Simulation summary

HSEsol gives As substituting for Sb (site 2 of 3) in Y6Sb5Se [C2/m] (1 in 15) a density of states within about 0.4 eV of the Fermi energy of 0.184 states/eV per atom. DFT-PBEsol predicts that Hf2Zn2Ga [P4/mbm, tetragonal] has a density of states within about 0.4 eV of the Fermi energy of 0.466 states/eV per atom. rVV10 predicts that the (100) surface of Ag2Al2SSe3 [C2] (5.4 Å film) (remark: doubtful: the result may owe much to the strain of another method's geometry) has an E_vac − E_CBM of 4.5 eV. DFT (r2SCAN) gives a Mo_Zr center in Zr2Zn3In3 [Pmmm, orthorhombic] (sublattice concentration 1/8) a density of states within about 0.4 eV of the Fermi energy of 0.277 states/eV per atom. hybrid DFT (HSE06) predicts that Au3Ga2Al(001) surface [Pmmn, orthorhombic] (15.7 Å thick film) has a calculated E_g of 0.0 eV. r²SCAN+rVV10 predicts that the (001) surface of ScIrO4 [P21/c] (10.6 Å film) has a surface energy σ of 1.6 J/m2. PET-OMat-S (machine-learned potential) predicts that Pt6Ni2Al [C2/m] (remark: without LO-TO splitting) has a top zone-centre optical mode of 321 cm⁻¹. DFT (r2SCAN) gives a thin film exposing the (100) face of CsAgBr2 (thickness ~10 Å, Cu replacing the outermost Ag atoms) an ionisation energy of 4.8 eV. DFT-PBEsol gives Co2Cu5(100) surface [Immm, orthorhombic] (3.7 Å thick film) a density of states within about 0.2 eV of the Fermi energy of 0.916 states/eV per atom and a maximum atom-resolved spin moment of 1.830 Bohr magnetons. r²SCAN+D3(BJ) gives MgLuAlO4 [R3m, rhombohedral] a formation energy of -3.4 eV atom⁻¹. DFT (LDA) predicts that In2Ga2Al2N3AsP2 [P1, triclinic] has a density of states within about 0.4 eV of the Fermi energy of 0.129 states/eV per atom. DFT (r2SCAN) gives a W_V center (site 2 of 2) in Ta3NbV2C6 [P3m1, trigonal] (sublattice concentration 1/8) (remark: doubtful: the cells may differ in a second way, such as a distortion that only some of them made, so their differences needn't come from the stated change) a density of states within about 0.4 eV of the Fermi energy of 0.369 states/eV per atom. r²SCAN+SOC gives Ta5W4Cu(110) surface [P4/mmm, tetragonal] (9.1 Å thick film) a surface energy σ of 2.9 J/m2. DFT (r2SCAN) gives Sc4FeZn3(110) surface [P4/mmm, tetragonal] (11.3 Å thick film) a density of states within about 0.2 eV of the Fermi energy of 0.800 states/eV per atom, a DOS spin polarization near E_F of -14.72 % and a maximum atom-resolved spin moment of 2.855 Bohr magnetons. DFT-PBEsol predicts that Ba4SiGe3N8 [P-4, tetragonal] has a directionally averaged hole effective mass (harmonic mean) of 1.119 m0, a median optical transition energy E_med of 6.324 eV and an energy of mixing ΔE_mix (reference states: BaSiN2 and BaGeN2, both in space group I-42d) of 9.260 meV per atom. WC predicts that Mn2NiAl3(110) surface [P4/mmm, tetragonal] (3.9 Å thick film) has a magnetization M of 1.2 μB per atom. vdW-DF3-opt1 gives a Hf_Zr center (site 1 of 2) in Zr3Ir2NiZn2Ga [Cm, monoclinic] (sublattice concentration 1/9) (remark: doubtful: it includes the strain energy of another functional's geometry) a substitutional energy of 0.0 eV. PBEsol+D3(BJ) predicts that a Te_As center in In4PAsSb2 [Amm2, orthorhombic] (sublattice concentration 1/4) (remark: doubtful: it includes the strain energy of another functional's geometry) has a substitutional energy of 0.2 eV. EAM (force field) predicts that FePd2Cu [I4/mmm, tetragonal] (remark: without LO-TO splitting) has a top zone-centre optical mode of 242 cm⁻¹. DFT (r2SCAN) gives VCo2B4 [Immm, orthorhombic] a cell volume per atom of 8 Å^3/atom. DFT-PBEsol gives Ca3MgGe8O20 [Pm, monoclinic] (remark: doubtful) a directionally averaged hole effective mass (harmonic mean) of 2.645 m0. hybrid DFT (HSE06) gives MnSi2(001) surface [I4/mmm, tetragonal] (3.7 Å thick film) a calculated E_g of 0.0 eV. DFT (r2SCAN) gives the (100) surface of CaCoSb2 [P4/nmm] (8.5 Å film) an average nearest-neighbor distance of 2.713 Å, a film thickness (nucleus to nucleus) of 7.120 Å and a minimum distance between any two atoms of 2.458 Å. mBJ gives a neutral F vacancy in NaAlAsO4F [C2/c] (32-atom cell) a net magnetic moment of the simulation cell (spin only) of 1 Bohr magnetons and a maximum atom-resolved spin moment of 0.053 Bohr magnetons. PET-OMat-S (machine-learned potential) gives Fe2ZnAl [P4/mmm, tetragonal] a single-crystal elastic constant C44 of 83.67 GPa and a ν_VRH of 0.337. PBEsol+DMFT gives FeIrB [Fdd2] a largest lasting magnetic moment of any d shell in the paramagnetic regime of 2.188 Bohr magnetons and a maximum short-time (τ = 0) d-shell moment of 2.567 Bohr magnetons. DFT (r2SCAN) predicts that a C_i^{×} center in ZrCu4Al8 [Immm, orthorhombic] (cell size N_atoms = 26) has a density of states within about 0.4 eV of the Fermi energy of 0.291 states/eV per atom. optB88-vdW gives a neutral B interstitial in SrCu2Al3 [Cmcm] (24-atom cell, from the pure elements) (remark: doubtful: it includes the strain energy of another functional's geometry) an energy of formation of 1.2 eV. r²SCAN+D3(BJ)-ATM predicts that Sc5S2(001) surface [C2/c, monoclinic] (12.4 Å thick film) has an electron work function of 3.4 eV. v2-sregTM predicts that Zr3Fe2Cu [P4/mmm, tetragonal] (remark: doubtful: the average over energy may be far from the value at the Fermi level itself, and can even change the other way) has a density of states within about 0.4 eV of the Fermi energy of 0.734 states/eV per atom. DFT (r2SCAN) predicts that Lu2ZrTiO7 [Imma, orthorhombic] has a conduction-band effective mass of 0.83 m0. In experiments on Fe2NiGa (F-43m), the saturation moment per atom is 1.222 μB (inverse Heusler, Hg2CuTi type, SQUID magnetometry). hybrid DFT (HSE06) predicts that Fe2NiGa [F-43m, cubic] has a magnetization M of 1.4 μB per atom.